First-principles data

GGA-PBEsol gives Ga2Al3SbP4 in Cm a mean electron effective mass of 0.34 m_e.

r²SCAN+SOC predicts that the Ba6Mg2In (001) surface in #69 (9.1 Å thick film) (remark: doubtful) has a density of states within about 0.2 eV of the Fermi level of 1.149 states/eV per atom.

PET-OMat-S (machine-learned potential) gives the point defect Cr_Sn (site 1 of 2) in SnS2 in #166 (1/12 substitution) (remark: doubtful: it includes the strain energy of another functional's geometry) a substitution energy of 0.00 eV.

WC gives Ga5N3As2 in #5 (remark: doubtful: it includes the strain energy of another functional's geometry) a formation energy of -0.24 eV/atom.

optPBE-vdW predicts that the point defect Zr_Hf (6-fold site) in Hf5Si4 in #92 (1/20 substitution) has a density of states within about 0.4 eV of the Fermi level of 0.517 states/eV per atom.

r2SCAN meta-GGA predicts that the point defect Vac_O^0 (3-fold site) in NaC2O2 in #14 (40 atoms per supercell, pure elements as reference) has a formation energy of 4.40 eV.

r2SCAN meta-GGA gives the Zr5C4N (010) surface in #71 (9.3 Å thick film) a work function of 3.42 eV.

r2SCAN meta-GGA predicts that the Tl3SeF (100) surface in #11 (15.2 Å thick film) has an electron affinity of 2.97 eV.

HSE06 hybrid DFT predicts that the point defect Li_Mg in Mg4LaY in #216 (1/32 substitution) has a density of states within about 0.4 eV of the Fermi level of 0.793 states/eV per atom.

GGA-PBEsol gives the W3RuIr2 (101) surface in #123 (5.4 Å thick film) a work function of 4.70 eV.

r2SCAN meta-GGA predicts that a neutral Sn vacancy (4-fold site) in La2Rh4CuSn3 in P-4m2 (30-atom cell, from the pure elements) has a formation energy of 2.15 eV.

GGA-PBEsol predicts that HfTiSi in P-62m has a density of states within about 0.2 eV of the Fermi level of 0.512 states/eV per atom, a shear modulus (Hill average) of 94.00 GPa, a Young's modulus (Hill average) of 234.0 GPa, an elastic constant C11 of 281.4 GPa, an elastic constant C12 of 80.29 GPa and an elastic constant C13 of 112.4 GPa.

GGA-PBEsol predicts that Sr2CaZn3Sn4 in C222 has a density of states within about 0.4 eV of the Fermi level of 0.288 states/eV per atom.

r2SCAN meta-GGA predicts that AlIn2B3P3Sb3 in #157 has a longitudinal speed of sound in a polycrystal of 5.622 km/s, a transverse speed of sound in a polycrystal of 3.346 km/s and an elastic Debye temperature of 399.6 K.

mBEEF predicts that the MgZr2Mo (110) surface in #123 (4.8 Å thick film) (remark: doubtful: it includes the strain energy of another functional's geometry) has a surface energy of 1.53 J/m2.

vdW-DF3-opt1 gives the point defect Ta_V in VMo7 in #123 (1/4 substitution) a density of states within about 0.4 eV of the Fermi level of 0.579 states/eV per atom.

HSE06 hybrid DFT predicts that the point defect Pd_Sc^0 in Sc2PtPd in #225 (32 atoms per supercell, pure elements as reference) (remark: doubtful: it includes the strain energy of another functional's geometry) has a formation energy of 0.55 eV.

MACE-MPA-0 (machine-learned potential) gives AlMo6 in #12 a volume of 15.5 Å³/atom.

HSE06 hybrid DFT predicts that Rb2NaMnO4 in #11 has a lattice constant a of 5.980 Å, a lattice constant b of 6.012 Å and a lattice constant c of 7.881 Å. As measured, it has a = 5.908, b = 5.982, c = 7.95 Å (on the paper's own axes).

vdW-DF-cx gives the point defect Vac_Cu^0 (site 4 of 4) in Au3Cu7 in #2 (30-atom supercell) a density of states within about 0.4 eV of the Fermi level of 0.281 states/eV per atom.

DFT-LDA gives the point defect H_i^0 in Zr8C4O3 in #12 (30-atom supercell) a density of states within about 0.4 eV of the Fermi level of 0.354 states/eV per atom.

SCAN+rVV10 gives SnSiGe2 in #115 a calculated gap between filled and empty levels of 0.147 eV.

HSE06 hybrid DFT gives the Pd7Cu4Ga (10-10) surface in #164 (7.3 Å thick film) a calculated band gap of 0.00 eV.

TM predicts that the Sn2Ge3S2Se3 (010) surface in #8 (5.9 Å thick film) has a calculated band gap of 0.52 eV.